compound  symmetry  system  method  remark  result  experiment
SSeSi4Te2Zr4  Aem2, no. 39  -  MACE-MPA-0 (machine-learned potential)  doubtful: it relaxed to a cell whose proportions differ from the given one's by over 8%  volume per atom 20.9 Å^3/atom  -
MnPt9Ta2  P4/mmm, no. 123  -  r2SCAN meta-GGA  -  volume per atom 15.5 Å^3/atom  -
kyanite (Al2O5Si)  P-1, no. 2  -  r2SCAN meta-GGA  -  cell parameter a 5.568 angstrom; unit-cell parameter b 7.123 angstrom; c 7.850 angstrom; theoretical density 3.671 g/cm^3; mean NN distance 1.717 angstrom; shortest Al–neighbor distance in the first coordination shell 1.819 angstrom  a = 7.12, b = 7.848, c = 5.574 Å (single crystal, single-crystal X-ray diffraction, on the paper's own axes), density = 3.6 g/cm³ (kyanite, specific gravity)
Mg6S5Se  R3m, no. 160  -  PET-OMAD-S (machine-learned potential)  -  arithmetic mean of the Voigt and Reuss shear moduli 16.25 GPa; Young's modulus E in the Hill approximation 44.30 GPa; elastic stiffness c11 77.99 GPa; elastic stiffness c12 45.75 GPa; elastic stiffness c13 38.87 GPa; elastic stiffness c33 82.57 GPa  -
I4Na2Pb  Imma, no. 74  ordering with Imma symmetry, 46% of pairs unlike  PET-OMat-S (machine-learned potential)  -  energy relative to the ordered Cmmm structure 39.46 meV atom⁻¹  -
BiHfSc  P4/nmm, no. 129  -  PET-OMAD-S (machine-learned potential)  without LO-TO splitting  highest-frequency Γ mode without LO–TO splitting 200 cm⁻¹  -
ClEuF  P4/nmm, no. 129  +2% strain along [001], no Poisson relaxation  PBEsol+SOC  doubtful: the gap is so narrow that the bands may be inverted  electron band mass 1.03 m₀  -
Co2CrMnZr2  Cmcm, no. 63  -1.5% (100) biaxial strain  r2SCAN meta-GGA  doubtful: it relaxed to a cell whose proportions differ from the given one's by over 8%  volume per atom 14.8 Å^3/atom  -